Within PBE0@PBE, the (010) face of monoclinic Ge5SSeTe3 (space group Cm, no. 8) (8.2 Å thick film) is found to have a CBM depth below vacuum of 3.55 eV.

Within DFT (PBEsol), spinel cadmium aluminum sulfide is found to have an a of 10.25 angstrom. In the lab, CdAl2S4 (Fd-3m) shows a = 10.24 Å (powder, experimental value quoted from ICSD 43025).

Within DFT (PBEsol), monoclinic LaBr2Cl (space group Pm, no. 6) is found to have a S-wave velocity of the polycrystalline material of 1.878 km s⁻¹ and a Debye temperature ΘD from the average sound velocity of 203.5 K.

Within r2SCAN meta-GGA, CdMg3O4 (space group P-4m2) is found to have an a of 3.301 angstrom and a c lattice constant of 9.442 angstrom.

rhombohedral InGaNSb (space group R3m, no. 160) was studied in DFT (PBEsol) (remark: doubtful), where its mean carrier speed at the Fermi energy equals 4.460 10⁵ m/s.

A Sb substitutional on S in orthorhombic Ag2S (disilver sulfide) (space group Cmcm, no. 63) (1 out of 8) was studied in SCAN, where its calculated largest energy gap near the Fermi level equals 0.613 eV and its calculated occupied-unoccupied gap equals 0.000 eV. In experiments on undoped Ag2S (monoclinic phase I (distorted anti-PbCl2 type), P21/c), the band gap is 0.9 eV (synchrotron IR transmission).

Within rigid-ion Morse (force field), monoclinic LiCuAl10O16 (space group P2/m, no. 10) is found to have a compression modulus of 248 GPa.

Within PBE0@PBE, the (100) face of anatase hafnium(IV) oxide (6.0 Å thick film) is found to have a valence band maximum below the vacuum level of 8.05 eV.

Within PET-OMat-S (machine-learned potential), an Ir substitutional on Co (site 1 of 3) in tetragonal RuCo5Al6 (space group P4/mmm, no. 123) (1 out of 10) is found to have a substitutional energy of -0.70 eV.

ThSb (space group Fm-3m) was studied in r2SCAN meta-GGA, where its cell volume per atom equals 32.4 Å^3/atom. Experimentally, it has a volume of 31.52 Å³/atom (diffraction).

tetragonal Sr2ZrTiO6 (space group I4/m, no. 87) was studied in DFT (PBE), where its cell volume per atom equals 13.1 Å^3/atom.

Within vdW-DF-cx, the (100) face of orthorhombic ordered W0.5Mo0.5 (space group Cmmm, no. 65) (9.5 Å thick film) (remark: doubtful: it includes the strain energy of another functional's geometry) is found to have a surface energy per unit area of 4.20 J m⁻².